Computed values

According to PBEsol, a neutral Hg antisite on the S site in HgSSeZn [#160] (simulation box of 28 atoms) has a mean outward displacement of first-shell atoms from the defect site of 0.159 Å and a largest displacement magnitude among host-lattice atoms of 1.467 Å.

In the lab, InP (F-43m) shows a surface energy of 0.86 J/m² ((110) face, fracture surface energy). According to PBEsol, a (101̄0)-oriented surface of WZ InP (7.2-Å-thick slab) has a surface energy γ of 0.58 J m-2.

At the rVV10 level, a neutral Se-site vacancy (site 1 of 4) in GeSb₂Se₄ [#160] (28 atoms per supercell, pure elements as reference) shows a formation energy E_f of 1.99 eV.

In experiments on bulk Ba (bcc, Im-3m), the band gap is 0 eV (a metal, no gap). According to MS2, a (1 1 1)-oriented surface of fcc Ba (14.3-Å-thick slab) has a theoretical band gap of 0.00 eV.

At the r2SCAN level, the (110) surface of CoPtAl2 [P4/mmm] (6.4 Å film) shows a theoretical band gap of 0.00 eV.

At the PBE+D3(BJ) level, BiMnSbTe₄ [#160] shows a volume of 29.8 Å3/atom.

According to PBE, the (11-20) surface of Pb3Sn2S4Se [R3m] (4.2 Å film) has an ionization potential of 4.67 eV.

At the PBEsol level, AuPdSn₂ [#164] shows a lattice parameter along the a axis of 4.151 Å, a unit-cell parameter c of 5.609 Å, a crystallographic density Dx of 10.73 g/cm3, a mean nearest-neighbor separation of 2.752 Å and a separation of the closest pair of atoms of 2.735 Å.

According to WC, a neutral Zr-site vacancy in cubic NZr (simulation box of 32 atoms) has a N(E) within ~0.4 eV of EF of 0.314 states/eV per atom.

As measured, AuCd (Pm-3m) has a volume of 18.30 Å³/atom (diffraction). According to AM05, AuCd [R-3m] has a volume of 18.0 Å3/atom.

In the lab, undoped O2Ti (anatase, I41/amd) shows a band gap of 3.2 eV (bulk value). According to LDA, F at the O position in CaCl2-type O₂Ti (1-in-32 doping, with -1.5% equibiaxial strain parallel to (100)) has a theoretical max. energy gap near EF of 1.850 eV and a theoretical HOMO-LUMO gap of 0.000 eV.

At the SevenNet-l3i5 (machine-learned potential) level, ZrSiC2 [P63mc] shows a bulk modulus of 143 GPa.

According to r2SCAN, a (0001)-oriented surface of hexagonal close-packed Ni (18.1-Å-thick slab) has a N(E) within ~0.2 eV of EF of 1.507 states/eV per atom, a spin polarisation near the Fermi level of -80.33 % and a largest atomic spin magnetic moment of 0.784 Bohr magnetons.

At the r2SCAN level, FeB-type TiSi [Pnma] shows a N(E) within ~0.2 eV of EF of 0.276 states/eV per atom.

According to HSE06@PBE, GaAl4BAs6 [Cm] has a theoretical band gap of 0.88 eV.

At the PBEsol level, a (1 1 0)-oriented surface of Fe₂NiRu [#123] (8.4-Å-thick slab) shows a magnetization M of 1.20 μB/atom.